DFT results

Within GGA-PBEsol, Fe3Co [Cmmm, #65] is found to have a Fermi-surface average of v_F of 3.496 10⁵ m/s, a spin polarisation near the Fermi level of -11.08 % and a max. atomic spin moment m_s of 2.516 μ_B.
Within GGA-PBEsol, cubic tripotassium antimonide is found to have an a of 8.398 angstrom. Experimentally, it has a = 8.49 Å.
A neutral As monovacancy (site 2 of 6) in GaAlAs2 [Cm, #8] (36-atom cell) was studied in r²SCAN (remark: doubtful), where its total spin magnetic moment of the cell equals 0.143 μ_B and its max. atomic spin moment m_s equals 0.011 μ_B.
Within r²SCAN, the (001) surface of Ni3In2Bi2 [C2/m] (15.4 Å film) is found to have a surface energy γ of 0.76 J/m².
Within GGA-PBE, Fe [Fm-3m] (remark: doubtful) is found to have a density of states within about 0.4 eV of the Fermi energy of 1.757 states/eV per atom.
The neutral Na self-interstitial in Na2ClBr [R-3m, #166] (28-atom cell, from the pure elements) was studied in TPSS (remark: doubtful: it includes the strain energy of another functional's geometry), where its energy of formation equals 2.46 eV.
A neutral Zr vacancy (next to 6 Se) in Zr3S2Se4 [P-3m1] (36-atom cell, from the pure elements) was studied in SevenNet-l3i5+D3(BJ) (machine-learned potential), where its energy of formation equals 6.88 eV.
Within r²SCAN, the (010) surface of CoPtSi2 [Pmc21, #26] (17.7 Å film) is found to have a density of states within about 0.2 eV of the Fermi energy of 0.269 states/eV per atom.
In3GaTe4 [I-42m, #121] was studied in GGA-PBEsol, where its average volume per atom equals 29.6 Å^3/atom.
The (10-10) surface of wurtzite indium monophosphide (10.8 Å film) was studied in HSE06@PBE, where its calculated band-gap energy equals 1.69 eV. Experiment gives InP (P63mc) a band gap of 1.42 eV (nanostructure, 300 K, photoluminescence).
A Bi dopant on a Ge site (next to 1 Ge and 3 Sn) in SnGe3 [P3m1, #156] (1 in 27) was studied in PBE+D3(BJ), where its substitution energy E_sub equals 0.87 eV.
Within SevenNet-0 (machine-learned potential), the (11-20) surface of barium silicide [P6/mmm, #191] (8.2 Å film) is found to have a surface energy γ of 0.30 J/m².
Within r²SCAN, the (100) surface of Mn2Sb [P4/nmm] (7.7 Å film) (remark: not the ground state; doubtful: the cells may differ in a second way, such as a distortion that only some of them made, so their differences needn't come from the stated change) is found to have a workfunction of 4.32 eV.
The (001) surface of clausthalite (lead monoselenide) (18.5 Å film) was studied in GGA-PBE (remark: doubtful: it includes the strain energy of another functional's geometry), where its surface energy γ equals 0.17 J/m².
Within r2SCAN+rVV10+SOC, Sn2Si3C4Ge [Cm, #8] is found to have a density of states within about 0.4 eV of the Fermi energy of 0.094 states/eV per atom.
The (100) surface of Ga2AlAs3 [Imm2] (6.0 Å film) was studied in GGA-PBE, where its IP equals 5.14 eV.
Within r²SCAN, TiCoPtAl [Pmmm] is found to have a density of states within about 0.4 eV of the Fermi energy of 0.873 states/eV per atom.
Within r2SCAN+D4, a nanosheet of cadmium dichloride [R-3m, #166] (1 layer) is found to have a cleavage energy E_cl of 0.16 J/m².
niobium(II) sulfide [P-3m1, #164] was studied in r²SCAN, where its a equals 3.296 angstrom and its c-axis length equals 6.626 angstrom.
The (110) surface of gallium(III) antimonide (4.3 Å film) was studied in GGA-PBEsol, where its IP equals 4.82 eV. Measurements on the (110) surface of GaSb (F-43m) find an ionisation energy of 4.76 eV (single crystal, (110) face, photoelectric threshold).
The (11-20) surface of rhombohedral elemental bismuth [R-3m, #166] (9.2 Å film) was studied in LDA, where its surface energy γ equals 0.50 J/m². As measured, Bi (phase not stated) has a mean surface energy of 0.5 J/m² (513 K).
Within optB86b-vdW, a neutral P monovacancy (next to 4 Ga) in InGaAsP [Pmm2, #25] (24-atom cell, from the pure elements) (remark: doubtful: it includes the strain energy of another functional's geometry) is found to have an energy of formation of 2.50 eV.
Within GGA-PBE, a neutral Ge-on-Mn antisite in MnFe2Ge [R-3m] (32-atom cell) (remark: doubtful) is found to have a density of states within about 0.4 eV of the Fermi energy of 0.739 states/eV per atom, a spin polarisation near the Fermi level of 13.55 %, a total spin magnetic moment of the cell of 5.054 μ_B and a max. atomic spin moment m_s of 2.623 μ_B.
Within r²SCAN, a neutral Ge vacancy (5-fold site) in a sheet of Ge2SSe (36-atom cell, from the pure elements) (remark: doubtful: it includes the strain energy of another functional's geometry) is found to have an energy of formation of 0.63 eV.